Computed values

crystal; symmetry; system; functional; remark; result; measured
SrHfO3; Cmcm; -1.5% biaxial strain in the (001) plane; DD-r²SCANH+SOC; -; calculated lowest direct band-gap energy E_dir 5.932 eV; SrHfO3 (Pnma): band gap = 6.1 eV (film, spectroscopic ellipsometry)
CuAu2AgIn; P3m1; -; DFT-PBEsol; -; lowest zone-centre optic mode frequency (negative when imaginary) 48.62 cm^-1; -
sodium gallium aluminum oxide Na2GaAlO4; No. 82; -; MACE-MPA-0 (machine-learned potential); without LO-TO splitting; maximum zone-center phonon frequency (no LO-TO splitting) 732 cm^-1; -
β-BeO; -; +3% isotropic strain within the (110) plane; optPBE-vdW; -; calculated bandgap energy 6.7 eV; unstrained BeO (P63mc): band gap = 10.6 eV
zirconium niobium nitride ZrNbN2; No. 123; +1.12% shear, axes [110] and [001]; DFT-PBEsol; -; lowest zone-centre optic mode frequency (negative when imaginary) 160.6 cm^-1; -
LaN2; I4/mmm; -; DFT-HSE06; -; calculated bandgap energy 0.0 eV; -
foordite (Nb2O6Sn); -; (001) plane strained biaxially by -4.5%, remaining dimensions unchanged; DFT-r2SCAN; -; "average nearest-neighbor distance ⟨dNN⟩ 1.892 angstrom; shortest Sn–neighbor distance in the first coordination shell 2.133 angstrom; largest Sn–ligand distance in the first coordination shell 2.322 angstrom"; -
AsIn3N2; No. 186; -; DFT-PBEsol; without LO-TO splitting; maximum zone-center phonon frequency (no LO-TO splitting) 514 cm^-1; -
magnesium molybdenum fluoride MgMoF6; No. 148; -; DFT-r2SCAN; doubtful: it relaxed to a cell whose proportions differ from the given one's by over 8%; total magnetic moment per atom 0.2 Bohr magnetons per atom; -
CoCs2FS2; No. 164; uniaxially strained by +2.25% along [0001], zero transverse strain; DFT-PBEsol; doubtful; εs 14; -
zirconium cobalt silicide ZrCoSi2; No. 166; -; PET-OMat-S (machine-learned potential); -; "G_VRH 97.30 GPa; Hill Young's modulus EH 242.8 GPa; elastic stiffness c11 330.2 GPa; elastic stiffness c12 131.0 GPa; elastic stiffness c13 64.54 GPa; elastic stiffness c33 281.5 GPa"; -
PbO; Imm2; +1.6% biaxial strain in the (001) plane; DFT-r2SCAN; -; cell volume per atom 20 Å^3/atom; unstrained PbO (P4/nmm): volume = 19.64 Å³/atom (diffraction)
YLaSi2; Amm2; on the lattice of CaLaSi2; HSE12; -; calculated bandgap energy 0.0 eV; -
barium titanium nitride BaTiN2; No. 122; -; optB88-vdW; doubtful: it includes the strain energy of another functional's geometry; ΔHf -1.5 eV atom⁻¹; -
potassium aluminum indium telluride K2AlInTe4; No. 121; -; BEEF-vdW; without LO-TO splitting; maximum zone-center phonon frequency (no LO-TO splitting) 288 cm^-1; -
Nb-Au compound NbAu2; No. 191; at a pressure of 12 GPa; PET-OMAD-S (machine-learned potential); -; cell volume per atom 16 Å^3/atom; NbAu2 (P6/mmm) at ambient pressure: volume = 16.69 Å³/atom (diffraction)
Ta-Ag-Cu compound TaAg2Cu3; No. 99; -; TM; -; density of states within about 0.2 eV of the Fermi energy 0.520 states/eV per atom; -
Ba3TiZr2O9; P-3m1; -; DFT-r2SCAN; -; electron effective mass 0.69 mₑ; -
Mg-Au compound Mg5Au3; No. 65; -; TM; -; density of states within about 0.2 eV of the Fermi energy 0.281 states/eV per atom; -
hafnium platinum silicide HfPtSi; No. 216; -; PET-MAD-S 1.6 (machine-learned potential); -; ΔHf -1.1 eV atom⁻¹; -
magnesium copper lead telluride MgCu2PbTe4; No. 121; -; DFT-PBEsol; -; density of states within about 0.2 eV of the Fermi energy 0.245 states/eV per atom; -
Nb-Mo-Cu-Al compound Nb3Mo3CuAl; No. 25; -; DFT-r2SCAN; -; cell volume per atom 16 Å^3/atom; -
rock-salt InN; -; +0.5% uniaxial strain parallel to [111]; DFT-PBEsol; -; cell volume per atom 13 Å^3/atom; unstrained InN (P63mc): volume = 15.39 Å³/atom (diffraction)
ZrPtS3Te; P3m1; -; rVV10; -; "G_VRH 23.09 GPa; Hill Young's modulus EH 58.03 GPa; elastic stiffness c11 121.9 GPa; elastic stiffness c12 32.89 GPa; elastic stiffness c13 17.96 GPa; elastic stiffness c33 38.00 GPa"; -